Computed values

gamma-molybdenum monocarbide [P-6m2], at 5 gigapascals by DFT-PBEsol -> a 2.879 Å, lattice parameter c 2.797 Å, mass density 8.925 g/cm^3, mean nearest-neighbour distance 2.173 Å, minimum distance from Mo to its nearest neighbors 2.173 Å, maximum distance from Mo to its first-shell neighbors 2.173 Å [experiment: MoC (γ, hexagonal, P-6m2) at ambient pressure: a = 2.9 Å, density 8.65 g/cm³]
rhombohedral BeZnSeTe [R3m] by DFT-PBEsol -> a 3.976 Å, lattice parameter c 19.42 Å, mass density 5.263 g/cm^3, mean nearest-neighbour distance 2.324 Å, minimum distance from Zn to its nearest neighbors 2.443 Å, maximum distance from Zn to its first-shell neighbors 2.618 Å
Sc2GaN3 [I4/mmm], -4.5% uniaxial strain along [001] by DFT-PBEsol -> a 3.168 Å, lattice parameter c 12.54 Å, mass density 5.320 g/cm^3, mean nearest-neighbour distance 2.050 Å, minimum distance from Sc to its nearest neighbors 2.055 Å, maximum distance from Sc to its first-shell neighbors 2.240 Å
tetragonal Ti2HfCN2 [I4/mmm] by DFT-PBEsol -> a 3.099 Å, lattice parameter c 12.93 Å, mass density 8.403 g/cm^3, mean nearest-neighbour distance 2.109 Å
trigonal magnesium germanium nitride [P3m1] by DFT-PBEsol -> a 3.209 Å, lattice parameter c 5.374 Å, mass density 4.329 g/cm^3, mean nearest-neighbour distance 1.876 Å, minimum distance from Mg to its nearest neighbors 1.987 Å, maximum distance from Mg to its first-shell neighbors 2.151 Å [experiment: MgGeN2 (Pna21): density 4.41 g/cm³ (X-ray density, X-ray powder diffraction)]
B2 RhAl [Pm-3m] by DFT-PBEsol -> a 2.973 Å, mass density 8.211 g/cm^3, mean nearest-neighbour distance 2.574 Å [experiment: a = 2.99 Å (CsCl type), density 8.1 g/cm³ (X-ray)]
zinc-blende aluminum arsenide by DFT-PBEsol -> a 5.674 Å, mass density 3.706 g/cm^3, mean nearest-neighbour distance 2.457 Å, minimum distance from Al to its nearest neighbors 2.457 Å, maximum distance from Al to its first-shell neighbors 2.457 Å [experiment: a = 5.63 Å (cubic), density 3.76 g/cm³ (zincblende, calculated from lattice parameter)]
Ga2AlAs2Sb [I-4m2] by DFT-PBEsol -> a 4.123 Å, lattice parameter c 17.41 Å, mass density 4.916 g/cm^3, mean nearest-neighbour distance 2.501 Å
hexagonal LaCl3 [P63/m] by DFT-PBEsol -> a 7.427 Å, lattice parameter c 4.312 Å, mass density 3.954 g/cm^3, mean nearest-neighbour distance 2.916 Å, minimum distance from Cl to its nearest neighbors 2.916 Å, maximum distance from Cl to its first-shell neighbors 2.931 Å [experiment: a = 7.483, c = 4.364 Å (hexagonal), density 3.82 g/cm³]
tetragonal GaAl2P3 [I-4m2] by DFT-PBEsol -> a 3.863 Å, lattice parameter c 16.37 Å, mass density 2.945 g/cm^3, mean nearest-neighbour distance 2.364 Å
TiRu3Al2 [P-3m1] by DFT-PBEsol -> a 4.258 Å, lattice parameter c 5.158 Å, mass density 8.305 g/cm^3, mean nearest-neighbour distance 2.576 Å
Zr2TaC3 [I4/mmm] by DFT-PBEsol -> a 3.247 Å, lattice parameter c 13.75 Å, mass density 9.153 g/cm^3, mean nearest-neighbour distance 2.251 Å
rhombohedral NaNCO [R3m], at 8 gigapascals by DFT (r2SCAN) -> a 3.261 Å, lattice parameter c 15.01 Å, mass density 2.342 g/cm^3, mean nearest-neighbour distance 1.464 Å, minimum distance from N to its nearest neighbors 1.177 Å, maximum distance from N to its first-shell neighbors 1.177 Å [experiment: NaNCO (F5_1 type, R3m) at ambient pressure: density 1.937 g/cm³; NaNCO (R3m) at ambient pressure: a = 3.576, c = 15.1 Å]
trigonal InAlN2 [P3m1] by DFT-PBEsol -> a 3.315 Å, lattice parameter c 10.85 Å, mass density 5.460 g/cm^3, mean nearest-neighbour distance 1.972 Å
trigonal HfMoC [P3m1] by DFT-PBEsol -> a 3.105 Å, lattice parameter c 4.960 Å, mass density 11.49 g/cm^3, mean nearest-neighbour distance 2.167 Å
orthorhombic disilicon dinitride oxide [Cmc21], uniaxial strain ε = +3% along [010] by DFT-PBEsol -> a 8.860 Å, unit cell dimension b 5.687 Å, lattice parameter c 4.853 Å, mass density 2.721 g/cm^3, mean nearest-neighbour distance 1.671 Å, minimum distance from Si to its nearest neighbors 1.632 Å [experiment: Si2N2O (Cmc21): a = 8.872, b = 5.492, c = 4.849 Å (diffraction, on the paper's own axes); unstrained Si2N2O (sinoite, Cmc21): density 2.84 g/cm³]
trigonal VNbCN [P3m1] by DFT-PBEsol -> a 2.921 Å, lattice parameter c 5.221 Å, mass density 7.311 g/cm^3, mean nearest-neighbour distance 2.102 Å
rock-salt YN [Fm-3m] by DFT-PBEsol -> a 4.855 Å, mass density 5.974 g/cm^3, mean nearest-neighbour distance 2.427 Å, mean interatomic distance between yttrium and its 6 nearest neighbouring atoms 2.427 Å [experiment: a = 4.877 Å (NaCl type, 296 K), density 5.89 g/cm³ (X-ray density)]
AgTlI2 [I4/mcm] by DFT (r2SCAN) -> a 8.414 Å, lattice parameter c 7.767 Å, mass density 6.839 g/cm^3, mean nearest-neighbour distance 3.075 Å [experiment: a = 8.34, c = 7.66 Å (tetragonal, powder)]
B3 beryllium sulfide, at 6 gigapascals by DFT-PBEsol -> a 4.748 Å, mass density 2.548 g/cm^3, mean nearest-neighbour distance 2.056 Å, minimum distance from Be to its nearest neighbors 2.056 Å, maximum distance from Be to its first-shell neighbors 2.056 Å, change in cell volume -5.389 % [experiment: BeS (cubic, F-43m) at ambient pressure: density 2.36 g/cm³ (298 K); BeS (zincblende, F-43m) at ambient pressure: a = 4.85 Å (298 K)]
hexagonal lithium arsenide [P63/mmc], uniaxial strain ε = +3% along [0001] by DFT-PBEsol -> a 4.353 Å, lattice parameter c 8.011 Å, mass density 2.419 g/cm^3, mean nearest-neighbour distance 2.575 Å, minimum distance from Li to its nearest neighbors 2.513 Å, maximum distance from Li to its first-shell neighbors 2.862 Å [experiment: unstrained Li3As (Na3As type, P63/mmc): a = 4.377, c = 7.801 Å, density 2.42 g/cm³]
antifluorite lithium telluride [Fm-3m], at 1.5 gigapascals by DFT-PBEsol -> a 6.342 Å, mass density 3.685 g/cm^3, mean nearest-neighbour distance 2.746 Å, minimum distance from Li to its nearest neighbors 2.746 Å, maximum distance from Li to its first-shell neighbors 2.746 Å, change in cell volume -4.847 % [experiment: Li2Te (cF12, Fm-3m) at ambient pressure: a = 6.51 Å; Li2Te (fluorite, Fm-3m) at ambient pressure: density 3.39 g/cm³ (X-ray)]
orthorhombic B2NP [Amm2], uniaxial strain ε = -4.5% along [100] by PBE+D3(BJ) -> a 2.742 Å, unit cell dimension b 3.257 Å, lattice parameter c 9.071 Å, mass density 2.730 g/cm^3, mean nearest-neighbour distance 1.542 Å, minimum distance from P to its nearest neighbors 1.824 Å
tetragonal TiTaRu2 [P4/mmm] by DFT-PBEsol -> a 3.064 Å, lattice parameter c 6.296 Å, mass density 12.11 g/cm^3, mean nearest-neighbour distance 2.659 Å